Formula; Symmetry; Case; Functional; Remark; Incompressibility [GPa]; expt.
rocksalt rubidium bromide; #225; geometry optimized at the r²SCAN+rVV10 level; AFQMC, under hydrostatic pressure; in a supercell of 8 atoms, carried to the infinite crystal by the RPA; 16; bulk modulus = 13.4 GPa (single crystal, 300 K, derived from single-crystal elastic constants)
TbIG (terbium iron garnet); -; -; r2SCAN0; -; 179; -
O3-lithium cobalt oxide; -; -; PET-OMAD, Reuss's bound at 300 K, on a structure that the potential relaxed and DFT didn't; -; 136; bulk modulus = 141 GPa (layered rhombohedral (O3), powder, 300 K, high-pressure synchrotron XRD)
wulfenite (PbMoO4); I41/a; -; r2SCANh; -; 77; bulk modulus = 71 GPa
CeCu2Si2; I4/mmm; -; rVV10; -; 111; bulk modulus = 125 GPa
magnesite (MgCO3); R-3c; -; B3LYP; -; 110; bulk modulus = 112 GPa (magnesite, isothermal)
B2 ruthenium aluminide; #221; -; SCAN; -; 235; bulk modulus = 208 GPa
zincblende copper(I) bromide; -; -; HSEsol; -; 50; bulk modulus = 36.6 GPa (powder, high-pressure neutron diffraction)
D03 GaFe3; #225; -; DFT (LDA); -; 216; -
CdI2-type cobalt(II) bromide; -; -; vdW-DF-cx; -; 23; bulk modulus = 24.9 GPa
B2 nitinol; #221; -; optB88-vdW; -; 166; bulk modulus = 140 GPa (B2)
MnB4; P21/c; -; HSE06+D3; -; 304; bulk modulus = 254 GPa (monoclinic, Peierls-distorted, synchrotron powder X-ray diffraction in diamond anvil cell)
rutile TiO2; P42/mnm; -; optB88-vdW; -; 219; bulk modulus = 213.6 GPa (rutile, single crystal, 298 K, isothermal, ultrasonic)
KF (potassium fluoride); #225; -; PET-OMat, Reuss's bound at 300 K, on a structure that the potential relaxed and DFT didn't; -; 25; bulk modulus = 30.5 GPa (rocksalt, 293 K)
rock-salt SrTe; Fm-3m; -; vdW-DF2; -; 31; bulk modulus = 39.5 GPa (powder)
ZnSO4·7H2O; #19; -; BEEF-vdW; -; 23; -
thenardite-type cadmium orthosilicate; -; -; r2SCANh; -; 133; bulk modulus = 119.5 GPa (by diffraction, on a single crystal)
rocksalt cesium fluoride; #225; -; r2SCAN0; -; 27; bulk modulus = 23.5 GPa (rock-salt)
tiemannite (mercury selenide); -; -; HSEsol; -; 56; bulk modulus = 53.8 GPa
CeS (cerium monosulfide); #225; -; optB88-vdW; -; 78; bulk modulus = 82 GPa (static compression)
KCl (potassium chloride); -; -; optB86b-vdW; -; 20; bulk modulus = 17.5 GPa (295 K)
AlTa4C3; #194; -; SCAN; -; 251; bulk modulus = 260 GPa
half-Heusler titanium cobalt antimonide; #216; -; B3LYP; -; 145; -
gadolinium aluminate perovskite; #62; -; vdW-DF-cx; -; 196; bulk modulus = 191 GPa (orthorhombic perovskite, single crystal, single-crystal XRD)
niobium tin carbide MAX phase; -; -; r2SCAN+D3; -; 178; bulk modulus = 180 GPa (211 MAX phase, hexagonal, powder, 300 K, high-pressure synchrotron XRD in DAC)
Pb (lead); #225; -; revPBE+D3; -; 46; bulk modulus = 41 GPa (approximate value)
Ti3AlC2; P63/mmc; -; revPBE+D3; -; 177; bulk modulus = 165 GPa (sound velocities)
cubic zirconium tungstate; #198; -; MS2; -; 98; bulk modulus = 104.3 GPa (0 K, resonant ultrasound)
alpha-PbAlO4B; -; -; PBEsol, Reuss's bound at 300 K, on the crystal relaxed again in that; -; 64; -
B1 rubidium fluoride; -; -; optB88-vdW; -; 31; bulk modulus = 27.72 GPa (rock salt, 295 K, adiabatic, from single-crystal constants, ultrasonic pulse)
hcp rhenium; -; at the r2SCAN geometry; RPA; -; 369; bulk modulus = 372 GPa (hcp)
GdB6 (gadolinium hexaboride); #221; -; PBEsol, Reuss's bound at 300 K, on the crystal relaxed again in that; -; 165; bulk modulus = 190 GPa (single crystal, 298 K, X-ray compression)